Computed values

Compound, Space group, System, Method, Remark, Atomic volume [Å³ per atom], expt.
PtSiS, Pca21, at 5 GPa, r2SCAN, -, 15.9, -
w-boron nitride, -, -1.2% uniaxial strain along [1-100], BLYP, -, 6.1, unstrained BN (F-43m): volume 5.91 Å³/atom (diffraction)
KRb3Sr4BiAs3, I4mm, -, PET-OMat-S (machine-learned potential), -, 42.4, -
ScNbW4, F-43m, -, PBEsol, -, 17.5, -
Ca2IrO3, Immm, -, PBEsol, -, 12.8, -
MgSnTe2, R-3m, -, PET-OMAD-S (machine-learned potential), -, 28.4, -
InAlBAs3, Pmn21, -, LDA, -, 20.3, -
NiVP2, P63/mmc, -, r2SCAN, -, 12.8, -
hexagonal MnPtGa, P63/mmc, -, optB88-vdW, -, 14.8, volume 15.08 Å³/atom (diffraction)
Sn3Pb3S2Se4, C2, +1% biaxial strain in the (010) plane, PBEsol, -, 26.7, -
ZrSe2, R-3m, at 4 GPa, r2SCAN+D3(BJ), -, 23.9, -
Li2PbGeS3Se, Cm, -, optB88-vdW, -, 22.5, -
Cs2PtF4Cl2, I4/mmm, +2% uniaxial strain along [001], r2SCAN, -, 23.3, -
TiNi2Cu, P4/mmm, -, EAM (force field), doubtful: it relaxed to a cell whose proportions differ from the given one's by over 8%, 13.0, -
SiC, P42/mnm, -2% uniaxial strain along [100], PET-MAD-S 1.6 (machine-learned potential), -, 10.7, unstrained SiC (R3m): volume 10.33 Å³/atom (diffraction)
La2AgAuIn2Ga4, C2, +1.6% biaxial strain in the (001) plane, r2SCAN, -, 22.6, -
potassium chloride, P63/mmc, -, r2SCAN, -, 38.6, KCl (Fm-3m): volume 30.94 Å³/atom (diffraction)
MgZrIrIn, F-43m, -, optB88-vdW, -, 18.2, -
Rh4Sn7Pb, P-43m, -, HSE06, -, 21.4, -
InGa2P3, C2221, -, GFN1-xTB (tight binding), -, 23.4, -
NaClF2, P63/mmc, -, r2SCAN, -, 16.5, -
CaAg2Te2, P-3m1, -, LDA, -, 25.2, -
ScZn3InO6, R3m, at 8 GPa, PBEsol, -, 11.8, -
Tl2MgGeS4, I-42m, -, AM05, -, 24.1, -
Sc2InGaN4, R3m, -, SCAN+rVV10, -, 11.1, -
RbAgBr2, R-3m, -, PBEsol+D3(BJ), -, 28.3, -
B3 magnesium selenide, -, +1.2% biaxial strain in the (111) plane, PBEsol+D3(BJ), -, 25.7, -
Ti4P5, I4/m, -, PBEsol, -, 16.0, -
MoSTe, Cm, -3% uniaxial strain along [010], PET-OMat-S+D3(BJ) (machine-learned potential), -, 20.7, -
Ga2Al2P3Sb, C2, at 1.5 GPa, PBEsol, -, 21.7, -
BaAgSi, P63/mmc, -, HSE12s+SOC, -, 28.4, -
Zr4GeSn3, P-43m, -, r2SCAN, -, 33.7, -